DFT results

Measurements on OsZr (Pm-3m) find a volume of 17.37 Å³/atom (diffraction). DFT (PBE) gives OsZr (Pm-3m) a cell volume per atom of 17.7 A^3/atom.